First-principles data

- HfMo2O8 (space group P213): HSE06 hybrid DFT theoretical smallest direct gap 5.09 eV
- monoclinic Tl2AsF5 (space group Cm, monoclinic): HSE06 hybrid DFT theoretical smallest direct gap 4.73 eV, theoretical E_gap with SO coupling 4.51 eV
- orthorhombic NbTmSr2O6 (space group Imm2, orthorhombic): HSE06 hybrid DFT (remark: 4f levels left out) theoretical smallest direct gap 4.55 eV
- triclinic InZn3AgS5 (space group P1, triclinic): HSE06 hybrid DFT theoretical smallest direct gap 2.41 eV
- monoclinic ScBiO3 (space group C2/c, monoclinic): HSE06 hybrid DFT theoretical smallest direct gap 3.99 eV
- monoclinic GaMgAgTe3 (space group Cm, monoclinic): HSE06 hybrid DFT theoretical smallest direct gap 1.09 eV, theoretical E_gap with SO coupling 0.97 eV
- trigonal SnMnTeO6 (space group P321, trigonal): HSE06 hybrid DFT theoretical smallest direct gap 2.22 eV
- tetragonal ordered MgSe0.2S0.8 (space group I4/mmm, tetragonal): r2SCANh theoretical smallest direct gap 3.95 eV, D_calc 3.01 g/cm^3, E_hull (compound itself excluded from the hull) 13 meV per atom
- PtVO4 (space group Cmmm): HSE06 hybrid DFT theoretical smallest direct gap 1.34 eV
- InAsTe3 (space group P21/c): HSE06 hybrid DFT theoretical smallest direct gap 1.11 eV, theoretical E_gap with SO coupling 1.00 eV
- AgInW2O8 (space group P2/c): HSE06 hybrid DFT theoretical smallest direct gap 3.93 eV, D_calc 7.79 g/cm^3, E_hull (compound itself excluded from the hull) 7 meV per atom; vs experiment: AgInW2O8 (P2/c): band gap 3.12 eV (nanostructure, UV-vis diffuse reflectance)
- monoclinic Nb4Bi5AgO18 (space group Cm, monoclinic): HSE06 hybrid DFT theoretical smallest direct gap 3.68 eV, theoretical E_gap with SO coupling 3.21 eV
- CuMg2InSe4 (space group I-42m): HSE06 hybrid DFT theoretical smallest direct gap 1.87 eV, theoretical E_gap with SO coupling 1.79 eV
- sphene (TiCaSiO5) (space group C2/c, monoclinic): HSE06 hybrid DFT theoretical smallest direct gap 4.78 eV
- orthorhombic ZnSr2AsP (space group Cmc2_1, orthorhombic): HSE06 hybrid DFT theoretical smallest direct gap 1.25 eV
- AgCuZrTe3 (space group C2/m): HSE06 hybrid DFT theoretical smallest direct gap 0.82 eV, theoretical E_gap with SO coupling 0.53 eV
- orthorhombic ordered Mg0.5Zn0.5Se (space group Pmn2_1, orthorhombic): HSE06 hybrid DFT theoretical smallest direct gap 2.98 eV, theoretical E_gap with SO coupling 2.86 eV
- orthorhombic Ga6Ba4O13 (space group Iba2, orthorhombic): HSE06 hybrid DFT theoretical smallest direct gap 4.49 eV, D_calc 5.36 g/cm^3, E_hull (compound itself excluded from the hull) 122 meV per atom
- tetragonal SnZnCuAgTe4 (space group I-4, tetragonal): HSE06 hybrid DFT theoretical smallest direct gap 0.44 eV
- monoclinic GdBaCl5 (space group C2/c, monoclinic): HSE06 hybrid DFT theoretical smallest direct gap 5.25 eV, theoretical E_gap with SO coupling 5.06 eV
- SrY2O4 (space group Pnma): HSE06 hybrid DFT theoretical smallest direct gap 5.30 eV, theoretical E_gap with SO coupling 5.30 eV; vs experiment: band gap 6.1 eV (vacuum-ultraviolet reflectance)
- BaSm5Al3Si9ON20 (space group P1): HSE06 hybrid DFT (remark: 4f levels left out) theoretical smallest direct gap 4.40 eV, theoretical E_gap with SO coupling 4.00 eV
- monoclinic NiMgSi2O6 (space group C2/c, monoclinic): r2SCAN+U theoretical smallest direct gap 4.72 eV
- rock-salt SnTe (space group Fm-3m, cubic): HSE06 hybrid DFT theoretical smallest direct gap 0.25 eV, theoretical E_gap with SO coupling 0.00 eV; vs experiment: band gap 0.18 eV, band gap 0.3 eV (rock-salt, 0 K, direct)
- monoclinic BiKO2 (space group C2/c, monoclinic): HSE06 hybrid DFT theoretical smallest direct gap 2.62 eV, theoretical E_gap with SO coupling 2.59 eV
- tetragonal Pd3PbP16F48 (space group I-4m2, tetragonal): HSE06 hybrid DFT theoretical smallest direct gap 2.13 eV
- monoclinic YKSiS4 (space group P2_1, monoclinic): HSE06 hybrid DFT theoretical smallest direct gap 3.95 eV, theoretical E_gap with SO coupling 3.91 eV, D_calc 2.68 g/cm^3, E_hull (compound itself excluded from the hull) -35 meV per atom
- triclinic Bi4O7 (space group P-1, triclinic): HSE06 hybrid DFT theoretical smallest direct gap 2.54 eV, D_calc 9.12 g/cm^3, E_hull (compound itself excluded from the hull) 4 meV per atom; vs experiment: band gap 1.82 eV (powder, UV-vis diffuse reflectance)
- triclinic NbSe2Cl2 (space group P-1, triclinic): HSE06 hybrid DFT theoretical smallest direct gap 1.92 eV
- monoclinic MoGd2O6 (space group C2/c, monoclinic): HSE06 hybrid DFT theoretical smallest direct gap 3.46 eV, theoretical E_gap with SO coupling 3.45 eV; vs experiment: band gap 3.28 eV (powder, absorption edge from reflection spectrum)
- rhombohedral PrRbO2 (space group R-3m, rhombohedral): HSE06 hybrid DFT (remark: 4f levels left out) theoretical smallest direct gap 4.82 eV, theoretical E_gap with SO coupling 4.73 eV
- rhombohedral Pb3CaTe4 (space group R-3m, rhombohedral): HSE06 hybrid DFT theoretical smallest direct gap 1.44 eV